{"formula": "CoMoPt₁₄", "sg": "P4/mmm", "xc": "PBEsol+DMFT", "largest lasting moment of a d shell in the paramagnet [μB]": 1.715, "largest instantaneous moment of a d shell [μB]": 1.892}
{"formula": "BeGe₂MgP₄", "sg": "I-4", "xc": "PET-OMat-S (machine-learned potential)", "volume [Å³/atom]": 20.1}
{"formula": "CaRuO3", "sg": "Pnma", "xc": "r2SCAN", "lattice constant a [Å]": 5.540, "lattice constant b [Å]": 7.658, "lattice constant c [Å]": 5.344, "density [g/cm³]": 5.541, "mean distance to the nearest neighbour [Å]": 2.051, "shortest distance between two atoms [Å]": 1.985, "measured": "a = 5.528, b = 7.663, c = 5.359 Å (powder, X-ray diffraction, on the paper's own axes)"}
{"formula": "HfS₃TeW", "sg": "Cm", "xc": "r²SCAN+rVV10", "density of states within about 0.4 eV of the Fermi level [states/eV per atom]": 0.469, "shear modulus (Hill average) [GPa]": 24.90, "Young's modulus (Hill average) [GPa]": 60.95, "Poisson's ratio (Hill average)": 0.224}
{"formula": "Cl₆LiRbTe", "sg": "P312", "xc": "PET-OMat-S (machine-learned potential)", "shear modulus (Hill average) [GPa]": 5.23, "Young's modulus (Hill average) [GPa]": 13.70, "elastic constant C11 [GPa]": 22.62, "elastic constant C12 [GPa]": 9.90, "elastic constant C13 [GPa]": 7.87, "elastic constant C33 [GPa]": 14.54}
{"formula": "B2 ScZn", "case": "(110) slab, 9.3 Å film", "xc": "r2SCAN", "surface energy [J/m2]": 1.48}
{"formula": "Al₅NiSc₃", "sg": "P-62m", "case": "(10-10) slab, 17.3 Å film", "xc": "r2SCAN", "surface energy [J/m2]": 1.60}
{"formula": "BaCd₂Cs₂Te₄", "sg": "P-1", "case": "Se_{Te} (3-fold site), 1 in 12", "xc": "PET-OMat-S (machine-learned potential)", "substitution energy [eV]": -0.23}
{"formula": "BiPt₂Sn", "sg": "P-6m2", "case": "(11-20) slab, 4.2 Å film", "xc": "r2SCAN", "mean distance to the nearest neighbour [Å]": 2.702, "distance between the film's outermost nuclei [Å]": 2.861, "shortest distance between two atoms [Å]": 2.695}
{"formula": "Al₆Co₅Cu", "sg": "Cmmm", "case": "(010) slab, 18.2 Å film", "xc": "r2SCAN", "remark": "doubtful: the run may have ended in a false, metastable or unconverged electronic or spin state", "magnetic moment [μB/atom]": 0.21}
{"formula": "CaPt3B", "sg": "P-6m2", "case": "neutral Ca-on-Pt antisite, 30-atom cell", "xc": "r2SCAN", "largest shift of a host atom [Å]": 0.261}
{"formula": "Lu4Hf3O12", "sg": "P-1", "xc": "HSE06", "lattice constant a [Å]": 6.244, "lattice constant b [Å]": 6.271, "lattice constant c [Å]": 6.458}
{"formula": "Cd5HgSbSe5", "sg": "R3", "case": "close pair", "xc": "r2SCAN", "remark": "doubtful", "net spin moment of the cell [μB]": 0.125, "largest spin moment on one atom [μB]": 0.032}
{"formula": "V5Se4", "sg": "I4/m", "case": "(110) surface, 6.5 Å film", "xc": "r2SCAN", "remark": "doubtful", "magnetic moment [μB/atom]": 0.51}
{"formula": "Al₄Ga₂InN₇", "sg": "R3m", "case": "neutral V_{Al} (site 4 of 4), 42-atom cell, from the pure elements", "xc": "mBEEF", "remark": "doubtful: it includes the strain energy of another functional's geometry", "formation energy [eV]": 9.00}
{"formula": "CoPtNi3", "sg": "R3m", "case": "(11-20) surface, 6.4 Å film", "xc": "HSE06", "magnetic moment [μB/atom]": 1.02}
{"formula": "GeS₂SiY₄", "sg": "I-4m2", "case": "(100) slab, 8.5 Å film", "xc": "PBEsol", "work function [eV]": 3.68}
{"formula": "W2Ru3Co3", "sg": "P-6m2", "case": "neutral W-on-Co antisite, 24-atom cell", "xc": "HSE06", "density of states within about 0.4 eV of the Fermi level [states/eV per atom]": 0.541}
{"formula": "Al₂Au₅Zn₂", "sg": "C2/m", "case": "(001) slab, 20.7 Å film", "xc": "HSE12s", "work function [eV]": 4.44}
{"formula": "Mo3VS5Se3", "sg": "P3m1", "case": "neutral Mo vacancy (site 3 of 3), 36-atom cell", "xc": "PBEsol+DMFT", "largest lasting moment of a d shell in the paramagnet [μB]": 0.508, "largest instantaneous moment of a d shell [μB]": 1.841}
{"formula": "AlCoNb", "sg": "Pnma", "case": "(010) slab, 3.9 Å film", "xc": "r2SCAN", "density of states within about 0.2 eV of the Fermi level [states/eV per atom]": 0.787}
{"formula": "AlMo₅PtRu", "sg": "Pmm2", "case": "neutral V_{Ru}, 32-atom cell, from the pure elements", "xc": "HSE06", "remark": "doubtful: it includes the strain energy of another functional's geometry", "formation energy [eV]": 3.11}
{"formula": "GaIn₆P₆Sn", "sg": "R3", "case": "far pair", "xc": "PET-OMAD-S (machine-learned potential)", "interaction energy of the pair (negative for attraction) [eV]": -0.176}
{"formula": "Ga₂Po₃TeZn", "sg": "Cm", "xc": "PET-MAD-S 1.6 (machine-learned potential)", "transverse speed of sound in a polycrystal [km/s]": 1.623, "elastic Debye temperature [K]": 168.6}
{"formula": "CdF₆Ni", "sg": "R-3", "case": "Zn_{Cd}, 1 in 4", "xc": "PBEsol", "onset of strong absorption (10 per μm) [eV]": 1.661, "refractive index at 193 nm": 1.037, "extinction coefficient at 193 nm": 0.359}
{"formula": "Ba₂In₄IrPd", "sg": "Amm2", "xc": "LDA", "remark": "doubtful: it includes the strain energy of another functional's geometry", "formation energy [eV/atom]": -0.51}
{"formula": "Cu₂MoNi", "sg": "P4mm", "case": "(110) slab, 7.3 Å film", "xc": "r²SCAN+rVV10", "work function [eV]": 4.50}
{"formula": "LaLu2AlO6", "sg": "Pmn21", "xc": "PBEsol", "electron effective mass [m_e]": 0.43}
{"formula": "HgTe₃Zn₂", "sg": "I-4m2", "xc": "r2SCAN", "hole mass (harmonic mean over directions) [m_e]": 0.154}
{"formula": "Ti4VC2N3", "sg": "R3m", "case": "S substituting for N (site 3 of 3), 1 in 12", "xc": "SOGGA11", "remark": "doubtful: it includes the strain energy of another functional's geometry", "substitution energy [eV]": 1.68}
{"formula": "CaLaS₂", "sg": "P4/mmm", "case": "(110) slab, 8.6 Å film", "xc": "r²SCAN+SOC", "calculated band gap [eV]": 0.00}
{"formula": "EuLiPSe₄", "sg": "Ama2", "case": "As_{P}, 16.7% As", "xc": "r2SCAN", "density of states within about 0.4 eV of the Fermi level [states/eV per atom]": 1.192, "spin polarisation near the Fermi level [%]": 96.25, "net spin moment of the cell [μB]": 41.79, "largest spin moment on one atom [μB]": 6.874}